First-principles data

Hf4Al2CN [P-3m1] by DFT-r2SCAN -> volume 16.1 Å³/atom
VAu [P4/nmm], at 16 GPa by r²SCAN-L -> volume 14.6 Å³/atom
ordered SnSe₀.₅S₁.₅ [R3̄m, rhombohedral] by DFT-HSE06 -> volume 24.5 Å³/atom
K₆O₂S [P3̄1m, trigonal] by DFT-HSE06 -> volume 30.8 Å³/atom
CsKFeGeTe₄ [I222, orthorhombic] by DFT-HSE06 -> volume 36.3 Å³/atom
BaCu₂SiSe₂Te₂ [C2, monoclinic] by DFT-HSE06 -> volume 27.8 Å³/atom
Sr2PdAg [R3m] by MS0 -> volume 35.6 Å³/atom
MgGa₂S₂Te₂ [C2, monoclinic] by DFT-HSE06 -> volume 27.3 Å³/atom
Au₃VSe₄ [P4̄3m, cubic] by PET-MAD-S 1.6 (machine-learned potential) -> volume 26.5 Å³/atom
CoSi [Pnma, orthorhombic], (001) biaxial strain, ε = +2.4% by DFT-HSE06 -> volume 11.5 Å³/atom
Ni₄Al [I4/m, tetragonal] by r²SCAN+rVV10 -> volume 10.8 Å³/atom
WVGeSi₃ [Amm2, orthorhombic] by DFT-PBEsol -> volume 13.4 Å³/atom
Sc6O [P-31m], at 2 GPa by optB88-vdW -> volume 20.0 Å³/atom
MgNi₂Sb [Immm, orthorhombic] by MACE-MPA-0 (machine-learned potential) -> volume 14.9 Å³/atom; vs lab value: MgNi2Sb (Fm-3m): volume 13.84 Å³/atom (diffraction)
RbScO2 [I-42d], at 3 GPa by DFT-PBEsol -> volume 17.7 Å³/atom; vs lab value: RbScO2 (P63/mmc) at ambient pressure: volume 14.63 Å³/atom (diffraction)
CdHgZn₂Te₄ [Cm, monoclinic], [100] axis strained uniaxially by +2% by DFT-PBEsol -> volume 31.2 Å³/atom
Sr₂Ag₂SeTeF₂ [P4mm, tetragonal] by DFT-PBEsol -> volume 20.6 Å³/atom
Ag₂B₂Te₃Se [C2, monoclinic] by SevenNet-l3i5 (machine-learned potential) -> volume 23.5 Å³/atom
Zr₂Ru₃PdSi₃ [Amm2, orthorhombic] by DFT-PBEsol -> volume 14.9 Å³/atom
PtAu3 [P-6m2] by DFT-r2SCAN -> volume 16.9 Å³/atom
SnSe2O6 [P21/c] by DFT-r2SCAN -> volume 15.0 Å³/atom
Ti₂NP [R3m, rhombohedral] by DFT (LDA) -> volume 11.6 Å³/atom
delafossite CuAlO2 [R-3m] by rVV10 -> volume 10.4 Å³/atom; vs lab value: volume 10.04 Å³/atom (diffraction)
AgAlS₂ [P3m1, trigonal] by DFT-r2SCAN -> volume 18.3 Å³/atom; vs lab value: volume 18.14 Å³/atom (diffraction)